First-principles data

Within r2SCAN, the (110) surface of FeIr5In4 (P4/mmm) (8.5 Å film) is found to have a magnetic moment of 0.47 μB/atom. Within PBEsol, the Co3HfZr2(10-10) surface (P-3m1) (t_film = 11.5 Å) (remark: doubtful) is found to have a magnetic moment of 0.09 μB/atom. TiAlCl6 (R-3) was studied in r2SCAN-L, where its magnetic moment equals 0.12 μB/atom. Within r2SCAN+rVV10, the AuBr6Cs2Mn(100) surface (I4/mmm) (t_film = 15.4 Å) is found to have a magnetic moment of 0.40 μB/atom. the AlFeNi4(100) surface (C2/m) (t_film = 15.2 Å) was studied in HSE06, where its magnetic moment equals 0.96 μB/atom. A (110) thin film of Mg2MnS6Sc2 (ca. 10 Å thick, in the ordered crystal's own setting) was studied in r2SCAN, where its magnetic moment equals 0.45 μB/atom. the CaFeGe2Mn(100) surface (I-4m2) (t_film = 7.7 Å) was studied in HSE06, where its magnetic moment equals 1.17 μB/atom. Within PBEsol, a (101) film of FePt4Pd (about 11 Å thick, with Co for the outermost Pt) is found to have a magnetic moment of 1.03 μB/atom. ordered Zr1.5Ti2.5CoAg3 (I4mm) was studied in PBEsol (remark: doubtful: it relaxed to a cell whose proportions differ from the given one's by over 8%), where its magnetic moment equals 0.06 μB/atom. Within PBEsol+SOC, Co2Ge2Sm (I4/mmm) is found to have a magnetic moment of 1.15 μB/atom. Experiment gives CrFeCoGe (F-43m) a saturation moment per atom of 0.75 μB (polycrystal, 5 K, M(H) in a PPMS). Within OFR2, quaternary Heusler CrFeCoGe (F-43m) is found to have a magnetic moment of 0.75 μB/atom. the CoIr3Ru(001) surface (C2/m) (t_film = 10.1 Å) was studied in r2SCAN (remark: doubtful), where its magnetic moment equals 0.30 μB/atom. the Co4IrRu(010) surface (Amm2) (t_film = 6.5 Å) was studied in HSE06 (remark: doubtful: the cells may be in different spin or electronic states, so their differences needn't come from the stated change), where its magnetic moment equals 1.62 μB/atom. Within PBEsol, the (10-10) surface of AgMnSe2 (P-3m1) (9.8 Å film) is found to have a magnetic moment of 1.00 μB/atom. UNCl (P4/nmm) was studied in HISS, where its magnetic moment equals 0.67 μB/atom. Within r2SCAN, a (0001) thin film of Sn2V (~7 Å thick, outermost Sn replaced by Al) is found to have a magnetic moment of 1.08 μB/atom. A sheet of CoC4N2H4Cl2 (Cmmm) (2 layers) was studied in EV93, where its magnetic moment equals 0.23 μB/atom. Within HSE12s, CsRbFeH4 (I-4m2) is found to have a magnetic moment of 0.57 μB/atom. the ClMnO3Sr2(100) surface (P4/nmm) (t_film = 7.7 Å) was studied in r2SCAN+rVV10, where its magnetic moment equals 0.57 μB/atom. Within TM, CuSnO3 (Pmma) is found to have a magnetic moment of 0.20 μB/atom. the Co5Ga6Ni(010) surface (Cmmm) (t_film = 12.0 Å) was studied in PBEsol, where its magnetic moment equals 0.00 μB/atom. the Al3Co2Cu(101) surface (P4/mmm) (t_film = 8.1 Å) was studied in r2SCAN (remark: doubtful: the cells may be in different spin or electronic states, so their differences needn't come from the stated change), where its magnetic moment equals 0.32 μB/atom. Within HSE06, the (100) surface of BaFe2Se4 (I4/m) (7.7 Å film) is found to have a magnetic moment of 0.86 μB/atom. Within rVV10+SOC, an ultrathin sheet of HoIS (Pmmn) (1L) is found to have a magnetic moment of 1.29 μB/atom.